{"formula": "ZrTe5", "case": "sheet, +0.75% biaxial strain in its plane", "xc": "HSE06", "remark": "doubtful: the step to a band edge, which was taken from another method's bands, may not hold here", "work function Φ [eV]": 4.5}
{"formula": "cubic ordered Ge0.125Si0.875", "sg": "#215", "case": "-2% uniaxial strain along [111]", "xc": "Tersoff (force field)", "softest optical mode frequency at q = 0 (negative if unstable) [1/cm]": 202.6}
{"formula": "hexagonal GdSiNO2", "sg": "#193", "xc": "PBE+U", "maximum local spin moment [μB]": 6.850}
{"formula": "Sn6SiC5", "sg": "Cm", "case": "at 6 GPa", "xc": "r²SCAN+D3(BJ)", "density of states N(E) averaged over approximately EF ± 0.4 eV [states/eV per atom]": 0.238}
{"formula": "trigonal B3AlN3As", "sg": "#156", "xc": "PET-MAD-S 1.6 (machine-learned potential)", "formation energy from the elements [eV per atom]": -0.8}
{"formula": "tetragonal ordered Ni3Ge0.5Si0.5", "sg": "#123", "case": "-2% uniaxial strain along [001]", "xc": "PBE", "average Poisson strain [%]": 0.726}
{"formula": "monoclinic CdNaAgSnSe4", "sg": "#5", "case": "at 2 GPa", "xc": "PBE", "remark": "doubtful", "directionally averaged hole effective mass (harmonic mean) [mₑ]": 0.665}
{"formula": "trigonal Tl2InBi3", "sg": "#164", "xc": "PBE+SOC", "theoretical band gap Eg [eV]": 0.0}
{"formula": "cubic SrSnO3", "case": "+1% uniaxial strain along [001]", "xc": "PBE", "average volume per atom [A^3/atom]": 14, "measured": "unstrained SrSnO3 (Pnma): volume 13.07 Å³/atom (diffraction)"}
{"formula": "rhombohedral Ti4AlCN4", "sg": "#160", "xc": "PBE", "formation energy from the elements [eV per atom]": -1.4}
{"formula": "orthorhombic ordered W0.75Mo0.25Se2", "sg": "#25", "xc": "optB88-vdW", "theoretical band gap Eg [eV]": 0.8}
{"formula": "monoclinic Ti4AlSi3", "sg": "#6", "case": "-0.8% biaxial strain in the (010) plane", "xc": "MACE-MPA-0 (machine-learned potential)", "E(ε) − E(0) [meV/atom]": 1.479, "average of the two in-plane principal stresses (tension taken as positive) [GPa]": -1.983}
{"formula": "orthorhombic Cd5Al3", "sg": "#22", "xc": "LDA", "remark": "without LO-TO splitting", "highest phonon wavenumber at q = 0 (without LO–TO splitting) [1/cm]": 237}
{"formula": "AlI3", "case": "2D sheet, +2% biaxial strain in its plane", "xc": "WC", "theoretical band gap Eg [eV]": 2.5}
{"formula": "tetragonal ordered InCl0.75Br0.25", "sg": "#123", "case": "at 3 GPa", "xc": "optB88-vdW", "remark": "doubtful", "directionally averaged hole effective mass (harmonic mean) [mₑ]": 0.210}
{"formula": "orthorhombic FeB", "sg": "#62", "case": "-1% biaxial strain in the (001) plane", "xc": "MACE-MPA-0 (machine-learned potential)", "E(ε) − E(0) [meV/atom]": 2.422, "average of the two in-plane principal stresses (tension taken as positive) [GPa]": -5.084}
{"formula": "orthorhombic In2O3", "sg": "#60", "case": "-1.5% biaxial strain in the (100) plane", "xc": "PBE", "d_max from In to its first coordination shell [Å]": 2.372, "perpendicular strain ε⊥ along the (100) normal [%]": 1.710}
{"formula": "rhombohedral CdZn2Al2O6", "sg": "#160", "xc": "PBE", "ρ_calc [g/cm³]": 5.182, "⟨dNN⟩ [Å]": 1.965, "unit-cell parameter a [Å]": 3.173, "cell length c [Å]": 43.35, "average distance from the Al site to its first coordination shell [Å]": 1.966}
{"formula": "monoclinic GeSi2N4", "sg": "#6", "xc": "PET-OMAD-S (machine-learned potential)", "average volume per atom [A^3/atom]": 11}
{"formula": "TaWCo6", "sg": "P-6m2", "xc": "MACE-MPA-0 (machine-learned potential)", "remark": "without LO-TO splitting", "highest phonon wavenumber at q = 0 (without LO–TO splitting) [1/cm]": 266}
{"formula": "rhombohedral Sc5Al2N7", "sg": "#166", "xc": "PET-OMAD-S+D3(BJ) (machine-learned potential)", "average volume per atom [A^3/atom]": 10}
{"formula": "tetragonal ordered In0.5Ga0.5N", "sg": "#115", "xc": "LDA", "formation energy from the elements [eV per atom]": -0.6}
{"formula": "orthorhombic HfVSi4", "sg": "#38", "xc": "PBE", "unit-cell parameter a [Å]": 3.611, "cell length b [Å]": 3.574, "cell length c [Å]": 13.83, "ρ_calc [g/cm³]": 6.358, "⟨dNN⟩ [Å]": 2.525, "minimum first-shell coordination distance d_min of Si [Å]": 2.405}
{"formula": "trigonal WReS3Te", "sg": "#156", "xc": "vdW-DF-cx", "total magnetic moment per atom [μB per atom]": 0.0}